According to r2SCAN+rVV10, RaAu2F12 (P-4m2) has an energy separation ΔE to the next valence band of 0.00 eV.

At the r2SCAN+rVV10 level, C20H10F2N2O2 (P-1) shows an atomic volume of 10.2 Å3/atom. Measurements on it find a volume of 10.04 Å³/atom (300 K, diffraction).

At the r2SCAN+SOC level, C17H13NO4Ti (P21) shows a magnitude of the valence-band spin splitting of 1 meV and a conduction-electron spin splitting of 0.00 meV.

At the DFT-r2SCAN level, Ca2V2O7(O2) (C2/c) shows an average partial charge on calcium by Bader partitioning of 1.64 e, an average partial charge on vanadium by Bader partitioning of 2.26 e and an average partial charge on oxygen by Bader partitioning of -0.87 e.